{"compound": "Ca2PtRhSi2", "space_group": "P-4m2, #115", "system": "periodic 1/1 multilayer", "method": "HSE12", "theoretical band gap [eV]": 0.00}
{"compound": "Cu4Ga2MnZn", "space_group": "P4/mmm, #123", "method": "AM05", "magnetization M [Bohr magnetons per atom]": 0.40}
{"compound": "O3SrTi", "space_group": "Amm2, #38", "method": "SevenNet-l3i5 (machine-learned potential)", "volume per atom [A^3/atom]": 12.4, "experiment": "O3SrTi (Pm-3m): volume = 11.85 Å³/atom (diffraction)"}
{"compound": "OSr2Te", "space_group": "P4/nmm, #129", "method": "GGA-PBEsol", "volume per atom [A^3/atom]": 26.5}